Tm3Mn3Ga2Si (P-62m): theory against experiment

Volume: measured: 19.05 Å³/atom (diffraction) | calculated: r2SCAN 19.17 Å³/atom